First-principles data

compound  space group  system  method  result  experiment
chalcopyrite MgSiAs2  I-42d  -  DFT-HSE06  theoretical band gap 1.84 eV  optical gap = 1.83 eV (at an unstated temperature)
Ag3 Ca4 Ge1  R$\bar{3}$m  -  DFT-PBEsol  formation energy -0.40 eV/atom  -
Au1 Pt2  Fd$\bar{3}$m  cell parameters taken from Pt$_2$Cu  r2SCAN+SOC  theoretical band gap 0.00 eV  -
TiZrW2C4  P2/m  -  DFT-r2SCAN  mean distance from the Ti site to its 6 nearest neighbours 2.218 Å  -
Cd3N2  R-3c  -  DFT-r2SCAN  theoretical band gap 0.00 eV  -
Ti  Pm$\bar{3}$n  -  optB88-vdW  density of states within about 0.2 eV of the Fermi level 2.481 states/eV per atom; spin polarisation near the Fermi level -9.42 %; largest spin moment on one atom 0.211 μB  -
Ge1 Hf2 Se8 Zr1  Cmmm  -  DFT-HSE06  theoretical band gap 0.00 eV  -
Cu1 Ni2 Sn4  R$\bar{3}$m  -  PET-OMat-S (machine-learned potential)  bulk modulus 86 GPa  -